manganese phosphorus trisulfide (MnPS₃) [C2/m], biaxially strained by +1% in the (001) plane by vdW-DF -> largest on-site spin moment 4.389 μ_B [measured: unstrained MnPS3 (monoclinic layered, antiferromagnetic, C2/m): ordered moment 4.43 μB (for Mn, neutron powder diffraction)]
MnP₂GeS₆, isolated sheet, cell parameters taken from MnP₂GeSe₆ by PBE -> largest on-site spin moment 4.266 μ_B